Sr₂ScPt₄Zn₃ (P4̄m2)
functional: PBEsol
average DOS within approximately ±0.4 eV of the Fermi level: 0.434 states/eV per atom

Zn₃SnSe₄ (I4̄2m)
functional: PET-OMAD-S (machine-learned potential)
remark: doubtful: the cell is unstable against strain in DFT
arithmetic mean of the Voigt and Reuss shear moduli: 9.38 GPa
modulus of elasticity (Hill average): 26.57 GPa
stiffness matrix element C11: 71.83 GPa
stiffness matrix element C12: 46.69 GPa
stiffness matrix element C13: 44.94 GPa
stiffness matrix element C33: 64.00 GPa

Pd2Au3In (Fddd)
functional: r2SCAN+SOC
remark: doubtful: it includes the strain energy of another functional's geometry
formation enthalpy: -0.3 eV atom⁻¹

CaPt2Ga2 (P4/nmm), (100) surface, 4.1 Å film
functional: HISS+SOC
work function: 3.8 eV

Ti2V8GeSi5 (P1), neutral H interstitial, 32-atom cell
functional: r2SCAN
largest displacement magnitude among host-lattice atoms: 0.068 Å

Pd8AuSn2 (Immm), neutral Pd-on-Sn antisite, 33-atom cell, from the pure elements
functional: r2SCAN+SOC
remark: doubtful: it includes the strain energy of another functional's geometry
E_f: 2.5 eV

InSb-IV (Cmcm), Te substituting for In (site 2 of 2), 1 in 12
functional: PBEsol
average DOS within approximately ±0.4 eV of the Fermi level: 0.436 states/eV per atom

BaYb2NiO5, (100) film, about 7 Å thick, with Mn for the outermost Ni
functional: r2SCAN
work function: 2.5 eV

Ba₂V₅O₉ (P4/mmm), neutral Ba-site vacancy, 32-atom cell
functional: PBEsol
average DOS within approximately ±0.4 eV of the Fermi level: 0.393 states/eV per atom

Nb₈Co (100) (I4/mmm), 4.8 Å film
functional: HSE06
average DOS within approximately ±0.2 eV of the Fermi level: 0.611 states/eV per atom
spin polarization near the Fermi level: -1.26 %
largest atomic spin magnetic moment: 1.896 μB

Ga₂V₂O₇ (010) (C2/m), 8.5 Å film
functional: HSE06
conduction band minimum below the vacuum level: 4.4 eV

SrY₃Zn₄ (P4/mmm), Zr dopant on a Sr site, 1 in 4
functional: WC
remark: doubtful: it includes the strain energy of another functional's geometry
substitutional energy: -0.2 eV

Sc₄Rh₂CoPd (101̄0) (R3̄m), 6.5 Å film
functional: PBEsol
work function: 3.4 eV

WNiSi (001) (Pnma), 6.9 Å film
functional: r2SCAN
work function: 4.4 eV

MgAg2SnTe2Se2 (Fmm2)
functional: LAK
conduction-band effective mass: 0.12 m₀

Ba2SrSeO6 (Fm-3m)
functional: r2SCAN
theoretical direct band gap: 3.397 eV

ZrTiSe₃Te (P3m1)
functional: rVV10
remark: doubtful
average DOS within approximately ±0.4 eV of the Fermi level: 0.328 states/eV per atom

Sr₄CaCdAl₁₄ (I4̄2m)
functional: SevenNet-0 (machine-learned potential)
cell volume per atom: 24 Å3/atom

Sc₃CoAg₂ (Cmmm)
functional: LDA
theoretical energy band gap: 0.0 eV

ErCuAl (P6̄2m)
functional: r2SCAN
average DOS within approximately ±0.2 eV of the Fermi level: 0.779 states/eV per atom
spin polarization near the Fermi level: -32.62 %
largest atomic spin magnetic moment: 2.860 μB
lab value: ordered moment = 6.7 μB (for Er, neutron diffraction)

Ba3SrNb2O9 (P-3m1), Sn substituting for Nb, 1 in 4
functional: r2SCAN
a-axis length: 5.955 Å
lattice parameter c: 7.693 Å
average bond length at the dopant site (3 nearest neighbors): 2.035 Å
relative change in mean atomic volume: 0.521 %

A15 Mo₃Al, Nb dopant on an Al site, 1 in 8
functional: LAK
remark: doubtful: it includes the strain energy of another functional's geometry
substitutional energy: 1.7 eV

Sc₃MnS₆ (R3), Ti dopant on a Sc site (site 1 of 3), 1 in 9
functional: r2SCAN+rVV10
remark: doubtful: it includes the strain energy of another functional's geometry
substitutional energy: 0.9 eV

La₄GaSn₃ (Pmm2), Si dopant on a Ga site, 1 in 4
functional: HSE06
average DOS within approximately ±0.4 eV of the Fermi level: 0.637 states/eV per atom